Calculated properties

UNBr [P63/mmc]; r2SCAN+rVV10; density 9.11 g/cm^3; decomposition energy ΔEd (compound minus competing phases) 335 meV per atom; cohesive energy per atom 5.59 eV per atom
ErPtSn [P-62m]; GGA-PBE (remark: 4f moments left out); net magnetization 0.00 μ_B/atom
NiHg₄ [Im-3m], no spin; r2SCAN+rVV10; formation enthalpy -0.01 eV per atom [expt.: NiHg4 (Im-3m): formation enthalpy -2.4 kcal/mol]
CaRh₂SiB [Cmcm]; r²SCAN; formation enthalpy -0.72 eV per atom
BaAgO₂(NO₃) [C222₁]; r2SCAN+rVV10; formation enthalpy -1.13 eV per atom
Cu₂Ti₃O₇ [P-1]; HSE; net magnetization 0.00 μ_B/atom
Be₂(SO₄)F₂ [I-42d]; r²SCAN; net magnetization 0.00 μ_B/atom
CoFe₃O₆ [R3]; r2SCAN+U; calculated direct band gap 2.22 eV
P₂O₅ [I2₁3]; r²SCAN; density 1.94 g/cm^3; decomposition energy ΔEd (compound minus competing phases) 52 meV per atom; cohesive energy per atom 5.06 eV per atom [expt.: P2O5 (phase not stated): cohesive energy 3385.8 kJ/mol, or 5.0131 eV per atom (atomization enthalpy from thermochemical formation enthalpies); P4O10 (phase not stated): density 2300 kg/m³ (298 K)]
Ba₄Mo₁₃O₁₄N₇ [P4/mmm]; r²SCAN; average volume per atom 12.4 Å3/atom
Sr₂FeO₂(BO₃) [Pnma]; r²SCAN; calculated direct band gap 1.29 eV
Li₆LuP₃ [P-3m1]; r²SCAN; incompressibility 26 GPa
TmScS₂ [P-3m1]; GGA-PBE; density 5.97 g/cm^3; DOS at the Fermi level 0.62 per eV per atom
CoMnO(PO₄) [C2/c]; a study of an altermagnet's splitting in HSE06 (with r2SCAN's k-mesh correction) (remark: from a coarse k-mesh); HSE06 mean altermagnetic band splitting 0.062 eV
Zr₅NbSn₂ [P-4m2]; r²SCAN; density 7.51 g/cm^3; decomposition energy ΔEd (compound minus competing phases) 82 meV per atom; cohesive energy per atom 5.52 eV per atom; DOS at the Fermi level 1.12 per eV per atom
ScCuGe [R3m], no spin; r²SCAN; average volume per atom 16.6 Å3/atom
BaRuPF [P4/nmm]; GGA-PBE; density 6.04 g/cm^3; decomposition energy ΔEd (compound minus competing phases) 23 meV per atom; cohesive energy per atom 5.36 eV per atom; DOS at the Fermi level 0.24 per eV per atom
Y₄Ge₂BrCl₃ [P3m1]; HSEsol; calculated VBM–CBM gap 0.38 eV
NdFeO₃ [Pnma]; r2SCAN+U (remark: 4f moments left out); net magnetization 0.00 μ_B/atom
Mg₂GeTeBr₄ [P-3m1]; r²SCAN; net magnetization 0.00 μ_B/atom
Na2Nb3B14 [P6/mmm]; GGA-PBE; net magnetization 0.00 μ_B/atom
TiCl₃ [C2/c]; r2SCAN+U+rVV10; average volume per atom 24.1 Å3/atom [expt.: volume 23.45 Å³/atom (diffraction)]
V₃ReOs₂Be₂ [C2]; GGA-PBE; density 12.19 g/cm^3; decomposition energy ΔEd (compound minus competing phases) 58 meV per atom; cohesive energy per atom 6.30 eV per atom; DOS at the Fermi level 0.48 per eV per atom
BaEuSi₂O₆ [P2₁]; r²SCAN; incompressibility 61 GPa